Calculations on TiNb$_{2}$ (P$\bar{3}$m1) with r2SCAN (remark: the magnetic order is undecided) yield a maximum magnetic moment on an individual atom of 0.78 μB, a saturation magnetization of 0.00 T, a magnitude of the spin polarization at the Fermi level of 0.0 % and an E(lowest non-FM order) − E(FM) of -2 meV per magnetic atom.
Calculations on FeGeSe$_{2}$ (Aem2) with r2SCAN yield a maximum magnetic moment on an individual atom of 3.10 μB, a saturation magnetization of 0.00 T and an E(lowest non-FM order) − E(FM) of -284.1 meV per magnetic atom.
Calculations on TiAu$_{3}$ (Pmmn) with r2SCAN yield a maximum magnetic moment on an individual atom of 0.56 μB, a saturation magnetization of 0.00 T, a magnitude of the spin polarization at the Fermi level of 0.0 % and an E(lowest non-FM order) − E(FM) of -23 meV per magnetic atom.
With r2SCAN, we obtain for BaMoN$_{2}$ (P4/nmm) a maximum magnetic moment on an individual atom of 0.48 μB, a saturation magnetization of 0.23 T, a magnitude of the spin polarization at the Fermi level of 7 % and an E(lowest non-FM order) − E(FM) of 6 meV per magnetic atom.
With r2SCAN, we obtain for Co3RhN (Pm-3m) a maximum magnetic moment on an individual atom of 1.79 μB, a saturation magnetization of 1.44 T, a magnitude of the spin polarization at the Fermi level of 85 % and an E(lowest non-FM order) − E(FM) of 86 meV per magnetic atom.
With r2SCAN+rVV10, we obtain for double perovskite Cs2NaFeCl6 (Fm-3m) a maximum magnetic moment on an individual atom of 4.00 μB, a saturation magnetization of 0.00 T and an E(lowest non-FM order) − E(FM) of -7 meV per magnetic atom. Measurements on Cs2NaFeCl6 (Fm-3m) find an ordered moment of 3.4 μB (for Fe, 1.5 K, neutron powder diffraction).
With r2SCAN, we obtain for Na$_{23}$Ba$_{6}$B$_{30}$ (P4mm) (remark: the magnetic order is undecided) a maximum magnetic moment on an individual atom of 0.15 μB, a saturation magnetization of 0.01 T and a magnitude of the spin polarization at the Fermi level of 5 %.
With r2SCAN+rVV10, we obtain for TlCrSe2 (P-3m1) (remark: the magnetic order is undecided) a maximum magnetic moment on an individual atom of 2.96 μB, a saturation magnetization of 0.00 T, a magnitude of the spin polarization at the Fermi level of 0.0 % and an E(lowest non-FM order) − E(FM) of -1.4 meV per magnetic atom.